DFT results

Ga2PAs (space group P3m1), +1% biaxial strain in the (0001) plane, other dimensions held by DFT (PBEsol) → calculated minimum direct energy gap 0.691 eV; vs experimental value: GaP0.5As0.5 (alloy, F-43m): smallest direct gap 2.04 eV (polycrystal, 1e+17 carriers per cm³, 300 K, electroreflectance)
WC-type zirconium monotelluride by DFT (PBEsol) → volume per atom 23.3 Å³ per atom; vs experimental value: volume 23.68 Å³/atom (diffraction)